Simulation summary

In the lab, Ta2O5 (Pmmm) at ambient pressure shows a volume of 12.73 Å³/atom (diffraction).
Q: What does DFT-LDA give for Ta2O5 in Cmmm (at 1.5 GPa)?
A: The volume is 13 Å³/atom.

Experiment gives unstrained Mo (Im-3m) a volume of 15.59 Å³/atom (diffraction).
Task: estimate the LAK result for Mo in Im-3m (-1.5% uniaxial strain along [001]).
Answer: volume 16 Å³/atom